Crystal	Symmetry	Case	Functional	Remark	Result	expt.
monoclinic BaNi₂As₂(001) surface	C2/m, No. 12	11.7 Å thick	DFT (PBE)	-	density of states within about 0.2 eV of the Fermi level 0.720 states/eV per atom	-
diamond cubic Si	Fd-3m	(111) surface, 6.3 Å film, hydrogen-capped	HSEsol	-	electron affinity 3.3 eV	-
trigonal AuCuSn₂	P3m1, No. 156	neutral Sn monovacancy (site 2 of 6), 36-atom simulation cell	r2SCAN meta-GGA	-	mean outward shift of the defect site's first shell of neighbours -0.039 Å; largest shift of a host atom 0.058 Å	-
Zn6S2Se3Te	P3m1	neutral Zn vacancy (site 5 of 6), 36-atom cell, from the pure elements	DFT (PBEsol)	-	defect formation energy 1.6 eV	-
trigonal MoSTe	P3̄m1, No. 164	As substituting for S, 1/8 substitution	PBE+D3(BJ)	-	substitution energy 1.5 eV	-
CdI2-type FeBr₂	-	sheet, 1L	DFT-LDA	doubtful: it includes the strain energy of another functional's geometry	energy of formation -0.7 eV/atom	-
spinel CuTi₂S₄	Fd3̄m, No. 227	-	DFT-LDA	-	theoretical band gap 0.0 eV	band gap 0 eV (spinel, metallic, no gap)
orthorhombic ordered Sc₀.₆In₀.₄N	Immm, No. 71	-	DFT (PBEsol)	-	lattice constant a 3.224 Å; lattice constant b 4.544 Å; lattice constant c 15.97 Å; density 6.169 g/cm³; mean distance to the nearest neighbour 2.242 Å; mean distance from In to its 6 nearest neighbours 2.301 Å	-
Ge9Sn	Cm	-	GFN1-xTB (tight binding)	-	volume 25 Å³/atom	-
trigonal ordered Si₀.₅Sn₀.₅	P3m1, No. 156	Mg substituting for Sn (site 4 of 6), 1/18 substitution	DFT (PBEsol)	-	lattice constant a 4.183 Å; lattice constant c 21.22 Å; mean distance from the doped site to its 4 nearest neighbours 2.628 Å; change in volume per atom -0.034 %	-
monoclinic Ta₅NbN₆	Cm, No. 8	Ru substituting for Ta (site 4 of 4), 1/10 substitution	r2SCAN+rVV10	-	density of states within about 0.4 eV of the Fermi level 0.218 states/eV per atom	-
orthorhombic AgTlSe	Pnma, No. 62	-	r2SCAN meta-GGA	-	lattice constant a 8.419 Å; lattice constant b 4.668 Å; lattice constant c 7.562 Å; density 8.744 g/cm³; mean distance to the nearest neighbour 2.863 Å; shortest distance between two atoms 2.670 Å	a = 7.476, b = 4.638, c = 8.69 Å (diffraction, on the paper's own axes), density 8.93 g/cm³ (TiNiSi type, X-ray diffraction)